DFT results

| formula | space group | case | observed | theory | remark | result |
|---|---|---|---|---|---|---|
| HgZnSSe(112̄0) slab | P3m1 | 6.0 Å thick layer | - | DFT-HSE06 | - | calculated band gap 2.52 eV |
| MgZn3Se4 | P-43m | - | - | HSE06@PBE | - | calculated band gap 2.36 eV |
| BiTeCl | P6₃mc | Sb substituting for Te, with 25% antimony and +4.5% equibiaxial strain parallel to (0001) in the ordered crystal's frame | BiTeCl (P63mc): band gap 0.77 eV (an absorption edge that doping may raise slightly, at 5 K, by infrared transmission, on thin flakes) | PBE+D4 | - | calculated widest gap near the Fermi level 0.447 eV; calculated gap between filled and empty levels 0.000 eV |
| CoPd | R-3m | neutral Pd-on-Co antisite, 32-atom cell, Pd-rich | - | PET-OMat-S (machine-learned potential) | - | defect formation energy -0.07 eV |
| Li₃PS₂Se₂ | Fmm2 | - | - | PET-OMAD-S (machine-learned potential) | - | bulk modulus 31 GPa |
| Ga₃AlO₆ | Cm | neutral Ga vacancy defect (site 1 of 3), 30-atom supercell | - | DFT-PBE | - | net spin moment of the cell 2.999 μB; largest spin moment on one atom 0.418 μB |
| SnGe | R3m | - | - | DFT-PBEsol | - | volume 28.8 Å³ per atom |
| BaSrTi₂O₆ | R3m | neutral Ti vacancy defect (site 2 of 2), relative to the pure elements, supercell of 30 atoms | - | DFT-PBEsol | - | defect formation energy 14.87 eV |
| GaAlNAs(112̄0) slab | P3m1 | 7.2 Å thick layer | - | DFT-PBE | - | surface energy 0.08 J/m² |
| WMoSSe₃ | P3m1 | - | - | PBE+D3(BJ) | - | lattice constant a 3.244 Å; lattice constant c 25.17 Å |
| In₃AlN₄ | P3m1 | neutral In vacancy defect (site 1 of 3), 32-atom supercell | - | r2SCAN0 | doubtful: a missing or small moment may come from starting with too little spin, or none | calculated widest gap near the Fermi level 1.902 eV; calculated gap between filled and empty levels 1.902 eV; net spin moment of the cell 1 μB; largest spin moment on one atom 0.599 μB |
| W₂Ti₂C₃Si | P3̄m1 | Nb substituting for W (3-fold site), Nb doping level: 25% | - | DFT-r2SCAN | - | lattice constant a 3.081 Å; lattice constant c 22.68 Å; mean distance from the doped site to its 3 nearest neighbours 2.180 Å; change in volume per atom 1.291 % |
| α-CdSO₄(100) slab | - | 9.8 Å thick layer | - | DFT (LDA) | doubtful: it includes the strain energy of another functional's geometry | surface energy 0.56 J/m² |
| diamond cubic Si | Fd3̄m | - | band gap 1.12 eV (diamond structure) | DFT-PBE | - | calculated band gap 0.58 eV |
| ScInN₂ | P4/mmm | - | - | HSEsol | - | calculated smallest direct gap 2.010 eV |
| tetragonal YOCl | P4/nmm | (100) surface, 5.9 Å film | - | PBE0@PBE | - | calculated smallest direct gap 5.680 eV |
| In2GaAlAsP3 | Cm | - | - | HSE06@PBE | - | calculated band gap 1.82 eV |
| NaFeAs | P4/nmm | Cu substituting for Fe, Cu doping level: 25% | - | DFT-PBEsol | doubtful | mean distance from the doped site to its 4 nearest neighbours 2.456 Å |
| In₂AlAs₃(010) slab | Cc | 19.2 Å thick layer | - | DFT-PBE | - | electron affinity 4.32 eV |
| Mo2S3Se | P3m1 | neutral S vacancy (site 2 of 3), 24-atom cell, from the pure elements | - | SCAN | doubtful: it includes the strain energy of another functional's geometry | defect formation energy 3.10 eV |
| L12 PdCu₃ | - | - | volume 12.56 Å³/atom (diffraction) | MACE-MPA-0 (machine-learned potential) | - | volume 12.9 Å³ per atom |
| Cu2SnS3 | Cc | (010) surface, 17.1 Å film | - | DFT-HSE06 | - | calculated smallest direct gap 0.886 eV |
| AgBiS₂(112̄0) slab | R3̄m | 8.0 Å thick layer | - | DFT-PBE | - | electron affinity 3.83 eV |
| BaRu₂P₂ | I4/mmm | neutral P vacancy defect, relative to the pure elements, supercell of 25 atoms | - | DFT-PBE | doubtful: it includes the strain energy of another functional's geometry | defect formation energy 4.54 eV |